Simulation summary

EAM (force field) predicts that MoPt3Cu2 in P4/mmm has an elastic constant C44 of 74.28 GPa, a Poisson's ratio (Hill average) of 0.386, a longitudinal speed of sound in a polycrystal of 3.996 km/s, a transverse speed of sound in a polycrystal of 1.724 km/s and an elastic Debye temperature of 241.7 K.
PET-OMAD-S (machine-learned potential) predicts that ZrSiC2 in P3m1 has an elastic constant C44 of 31.02 GPa, a Poisson's ratio (Hill average) of 0.348, a longitudinal speed of sound in a polycrystal of 7.126 km/s, a transverse speed of sound in a polycrystal of 3.445 km/s and an elastic Debye temperature of 487.4 K.
MACE-MPA-0+D3(BJ) (machine-learned potential) gives Y2ScAlS6 in R3 an elastic constant C44 of 36.06 GPa, a Poisson's ratio (Hill average) of 0.337, a longitudinal speed of sound in a polycrystal of 5.884 km/s, a transverse speed of sound in a polycrystal of 2.921 km/s and an elastic Debye temperature of 353.0 K.
MACE-MPA-0 (machine-learned potential) gives Mg3TiAg4 in P4/mmm an elastic constant C44 of 43.22 GPa, a Poisson's ratio (Hill average) of 0.319, a longitudinal speed of sound in a polycrystal of 3.961 km/s, a transverse speed of sound in a polycrystal of 2.043 km/s and an elastic Debye temperature of 257.6 K.
PET-OMat-S (machine-learned potential) gives Hf3NbCN3 in P3m1 an elastic constant C44 of 103.2 GPa, a Poisson's ratio (Hill average) of 0.261, a longitudinal speed of sound in a polycrystal of 5.962 km/s, a transverse speed of sound in a polycrystal of 3.393 km/s and an elastic Debye temperature of 494.6 K.
PET-OMAD-S (machine-learned potential) predicts that CuAu-type CuInSe2 has an elastic constant C44 of 29.11 GPa, a Poisson's ratio (Hill average) of 0.347, a longitudinal speed of sound in a polycrystal of 3.890 km/s, a transverse speed of sound in a polycrystal of 1.882 km/s and an elastic Debye temperature of 218.0 K. As measured, CuInSe2 (I-42d) has a Poisson's ratio of 0.35 (polycrystal, 295 K, from pulse-echo speeds of sound), a longitudinal speed of sound of 4.143 km/s (polycrystal, 295 K, ultrasonic pulse-echo) and a transverse speed of sound of 1.982 km/s (polycrystal, 295 K, ultrasonic pulse-echo). As measured, CuInSe2 (chalcopyrite, I-42d) has a Debye temperature of 221.9 K.
PET-OMAD-S (machine-learned potential) gives BaAuZn2 in R3m an elastic constant C44 of 9.41 GPa, a Poisson's ratio (Hill average) of 0.347, a longitudinal speed of sound in a polycrystal of 2.968 km/s, a transverse speed of sound in a polycrystal of 1.436 km/s and an elastic Debye temperature of 166.1 K.
GGA-PBEsol predicts that ordered LiCaAs0.5P0.5 in P-4m2 has an elastic constant C44 of 13.47 GPa, a highest zone-centre vibration of the computed cell of 346.6 cm⁻¹, a Poisson's ratio (Hill average) of 0.302, a longitudinal speed of sound in a polycrystal of 5.271 km/s, a transverse speed of sound in a polycrystal of 2.805 km/s and an elastic Debye temperature of 328.2 K.
PET-OMat-S (machine-learned potential) predicts that LiBaInBi2 in I-4m2 has an elastic constant C44 of 3.75 GPa, a Poisson's ratio (Hill average) of 0.391, a longitudinal speed of sound in a polycrystal of 2.451 km/s, a transverse speed of sound in a polycrystal of 1.036 km/s and an elastic Debye temperature of 108.4 K.
HSE06 hybrid DFT gives MgHfRuCu in F-43m an elastic constant C44 of 62.07 GPa, a Poisson's ratio (Hill average) of 0.359, a longitudinal speed of sound in a polycrystal of 4.504 km/s, a transverse speed of sound in a polycrystal of 2.112 km/s and an elastic Debye temperature of 281.1 K.
PBEsol+D3 predicts that ZnSb2Se in R3m has an elastic constant C44 of 14.74 GPa and a Poisson's ratio (Hill average) of 0.332.
PET-OMat-S (machine-learned potential) predicts that BeZnSnPbP4 in I-4 has an elastic constant C44 of 51.91 GPa, a Poisson's ratio (Hill average) of 0.246, a longitudinal speed of sound in a polycrystal of 4.901 km/s, a transverse speed of sound in a polycrystal of 2.844 km/s and an elastic Debye temperature of 334.3 K.
GFN1-xTB (tight binding) gives TaTi3C2N2 in P4/mmm an elastic constant C44 of 136.9 GPa, a Poisson's ratio (Hill average) of 0.252, a longitudinal speed of sound in a polycrystal of 7.417 km/s, a transverse speed of sound in a polycrystal of 4.271 km/s and an elastic Debye temperature of 681.4 K.
HSE06 hybrid DFT predicts that La2PtAu in P4/mmm has an elastic constant C44 of 12.10 GPa, a Poisson's ratio (Hill average) of 0.391, a longitudinal speed of sound in a polycrystal of 3.086 km/s, a transverse speed of sound in a polycrystal of 1.305 km/s and an elastic Debye temperature of 148.8 K.
PET-OMAD-S (machine-learned potential) gives Cu2TlAlS4 in I-42m an elastic constant C44 of 36.36 GPa, a Poisson's ratio (Hill average) of 0.341, a longitudinal speed of sound in a polycrystal of 4.627 km/s, a transverse speed of sound in a polycrystal of 2.273 km/s and an elastic Debye temperature of 280.9 K.
GGA-PBEsol predicts that ordered In0.5Al0.5P0.25Sb0.75 in P3m1 has an elastic constant C44 of 20.48 GPa, a Poisson's ratio (Hill average) of 0.292, a Vickers hardness (empirical estimate) of 3.816 GPa, a longitudinal speed of sound in a polycrystal of 4.239 km/s, a transverse speed of sound in a polycrystal of 2.295 km/s and an elastic Debye temperature of 247.0 K.
PET-OMAD-S (machine-learned potential) gives ordered Rb0.5Cs0.5ScS2 in P-6m2 an elastic constant C44 of 31.46 GPa, a Poisson's ratio (Hill average) of 0.241, a longitudinal speed of sound in a polycrystal of 4.991 km/s, a transverse speed of sound in a polycrystal of 2.913 km/s and an elastic Debye temperature of 333.1 K.
PET-OMat-S (machine-learned potential) predicts that Zr3Ga in P6_3/mmc has an elastic constant C44 of 56.46 GPa, a Poisson's ratio (Hill average) of 0.297, a longitudinal speed of sound in a polycrystal of 4.826 km/s, a transverse speed of sound in a polycrystal of 2.594 km/s and an elastic Debye temperature of 313.6 K.
PET-OMat-S (machine-learned potential) gives Ti2NbMg in P4/mmm an elastic constant C44 of 44.41 GPa, a Poisson's ratio (Hill average) of 0.338, a longitudinal speed of sound in a polycrystal of 4.634 km/s, a transverse speed of sound in a polycrystal of 2.290 km/s and an elastic Debye temperature of 287.9 K.
HSE06 hybrid DFT gives CuZnAs in P6_3mc an elastic constant C44 of 20.36 GPa, a Poisson's ratio (Hill average) of 0.315, a longitudinal speed of sound in a polycrystal of 4.336 km/s, a transverse speed of sound in a polycrystal of 2.252 km/s and an elastic Debye temperature of 285.5 K.
PET-OMat-S (machine-learned potential) predicts that ordered GaP0.8Sb0.2 in R3m has an elastic constant C44 of 37.06 GPa, a Poisson's ratio (Hill average) of 0.244, a Vickers hardness (empirical estimate) of 6.054 GPa, a longitudinal speed of sound in a polycrystal of 5.195 km/s, a transverse speed of sound in a polycrystal of 3.025 km/s and an elastic Debye temperature of 353.8 K.
GGA-PBEsol predicts that HfNi3 in Pm-3m has an elastic constant C44 of 101.4 GPa, a Poisson's ratio (Hill average) of 0.311, a longitudinal speed of sound in a polycrystal of 5.179 km/s, a transverse speed of sound in a polycrystal of 2.711 km/s and an elastic Debye temperature of 389.4 K.
AM05 gives Ca2SbBr in P4/mmm an elastic constant C44 of 16.39 GPa, a Poisson's ratio (Hill average) of 0.237, a longitudinal speed of sound in a polycrystal of 4.128 km/s, a transverse speed of sound in a polycrystal of 2.425 km/s and an elastic Debye temperature of 256.9 K.
PET-MAD-S 1.6 (machine-learned potential) predicts that Ga2Al4P3As3 in P3m1 has an elastic constant C44 of 35.96 GPa, a Poisson's ratio (Hill average) of 0.250, a Vickers hardness (empirical estimate) of 6.676 GPa, a longitudinal speed of sound in a polycrystal of 6.064 km/s, a transverse speed of sound in a polycrystal of 3.500 km/s and an elastic Debye temperature of 415.0 K.